{"compound": "CuNiAl3", "space_group": "No. 156", "method": "EAM (force field)", "volume [Å³ per atom]": 16}
{"compound": "KLuS2", "space_group": "R-3m", "method": "MACE-MPA-0 (machine-learned potential)", "volume [Å³ per atom]": 25, "experimental value": "volume = 24.61 Å³/atom (301 K, diffraction)"}
{"compound": "Ti3Mo3Al4", "space_group": "No. 38", "method": "PET-MAD-S 1.6 (machine-learned potential)", "volume [Å³ per atom]": 16}
{"compound": "NiHg", "space_group": "No. 221", "method": "SCAN", "volume [Å³ per atom]": 15, "experimental value": "NiHg (P4/mmm): volume = 13.98 Å³/atom (diffraction)"}
{"compound": "In2GaN3", "space_group": "No. 156", "system": "-4.5% biaxial strain in the (0001) plane", "method": "PET-OMat-S (machine-learned potential)", "volume [Å³ per atom]": 14}
{"compound": "MnFe2CoNi8", "space_group": "No. 25", "system": "-2.4% uniaxial strain along [010]", "method": "MEAM (force field)", "volume [Å³ per atom]": 11}
{"compound": "PbZr3O4Cl6", "space_group": "No. 225", "system": "at 12 GPa", "method": "PET-MAD-S 1.6 (machine-learned potential)", "volume [Å³ per atom]": 16}
{"compound": "BaCaTi2O6", "space_group": "No. 38", "method": "rigid-ion Morse (force field)", "remark": "doubtful", "volume [Å³ per atom]": 12}